Simulation summary

HSE06 gives a magnesium dopant on a silver site (Mg_Ag) (site 4 of 5) in Ag5CuAl4 (space group Pm) (1 in every 20 substituted) a DOS within ~0.4 eV of EF of 0.227 states/eV per atom. vdW-DF-cx+U predicts that α-NiMoO4 (space group C2/m) has a maximum site-projected spin moment of 1.799 Bohr magnetons. In the lab, it shows an ordered moment of 1.62 μB (for Ni, 1.5 K, neutron powder diffraction). r2SCAN predicts that a barium dopant on a lanthanum site (Ba_La) in LaTaO4 (lanthanum orthotantalate) (space group Cmc21) (1 in every 4 substituted) has a substitution energy E_sub of 4.10 eV. HSE06 predicts that the (001) surface of Np2Se5 (space group P42/nmc) (10.3 Å film) has a workfunction of 4.75 eV. MS1 predicts that a neutral vacant gallium site (Va_Ga) in NbGaF6 (space group R-3) (32-atom cell, μi = μi(pure element)) (remark: doubtful: it includes the strain energy of another functional's geometry) has an E_form of 2.79 eV. r2SCAN+rVV10 predicts that a cadmium dopant on an indium site (Cd_In) (site 2 of 2) in Ti2In5 (space group P4/mbm) (1 in every 20 substituted) has a DOS within ~0.4 eV of EF of 0.645 states/eV per atom. r2SCAN+rVV10 gives a silver dopant on an iron site (Ag_Fe) in Rb2FeSe2O6 (space group R-3m) (1 in every 4 substituted) (remark: doubtful: it includes the strain energy of another functional's geometry) a substitution energy E_sub of 0.84 eV. HSE06 gives a neutral vacant cadmium site (Va_Cd) (site 2 of 2) in AgCd2GaS2Se2 (space group Pm) (32 atoms/cell) a computed largest Eg near the Fermi energy of 0.569 eV and a computed ε(lowest unoccupied) − ε(highest occupied) of 0.123 eV.